[DFT (r2SCAN)] PdAu [R-3m]: a = 2.850 Å, length of lattice vector c = 13.86 Å, mass per unit volume = 15.50 g/cm³, average distance from each atom to its closest neighbor = 2.836 Å
[PET-OMAD-S+D3(BJ) (machine-learned potential)] C2H6Zn [P21/c]: V/N = 8.6 Å^3/atom [experiment: volume = 10.61 Å³/atom (150 K, diffraction)]
[M06-SX] MgMn2GeO6 [No. 146]: calculated bandgap energy = 2.75 eV
[PBEsol+SOC] YIrAl6 [P4/mmm]: density of states within about 0.2 eV of the Fermi energy = 0.355 states/eV per atom
[DFT (r2SCAN)] intermetallic Y3PdAg2 [No. 123], at the lattice parameters of Y3PdZn2: density of states within about 0.2 eV of the Fermi energy = 0.668 states/eV per atom
[DFT-PBEsol] CdZn4S2Se3 [No. 44]: K0 = 67 GPa
[optB86b-vdW] intermetallic TiTaRh5Pt [No. 25]: density of states within about 0.2 eV of the Fermi energy = 0.572 states/eV per atom
[hybrid DFT (HSE06)] intermetallic MnSn2 [No. 140] (remark: doubtful: it includes the strain energy of another functional's geometry): E_f = 0.19 eV/atom [experiment: formation enthalpy = -27.4 kJ/mol (tetragonal, 298 K)]
[DFT-PBEsol] CdZr3O [Cmcm], on the lattice of MgZr3O: K0 = 119 GPa
[DFT-PBEsol] Mn2FeAs (manganese iron arsenide) [No. 216], uniaxially strained by +0.5% along [111]: a = 5.641 Å, mass per unit volume = 8.905 g/cm³, average distance from each atom to its closest neighbor = 2.439 Å, shortest As–X distance (X in the first shell) = 2.438 Å, longest center-to-vertex distance in the As coordination polyhedron = 2.456 Å, mean transverse normal strain = -0.135 %
[optB88-vdW] intermetallic Ga5Sn3 [No. 123]: density of states within about 0.2 eV of the Fermi energy = 0.475 states/eV per atom
[SOGGA] SrNiPdSi (strontium nickel palladium silicide) [No. 164]: V/N = 19.2 Å^3/atom